Simulation summary

In experiments on V (Im-3m), the volume is 13.72 Å³/atom (diffraction). r2SCAN+D3(BJ)-ATM predicts that cubic V (Pm-3n) has an average volume per atom of 13.4 Å³ per atom.
hybrid DFT (HSE06) gives beryllium substituting for bismuth (BeBi) in hexagonal Bi2Ge3O9 (P63/m) (1 of 4 replaced) (remark: doubtful) a total spin moment per cell of 0.500 Bohr magnetons and a largest local spin magnetic moment μ_spin of 0.066 Bohr magnetons.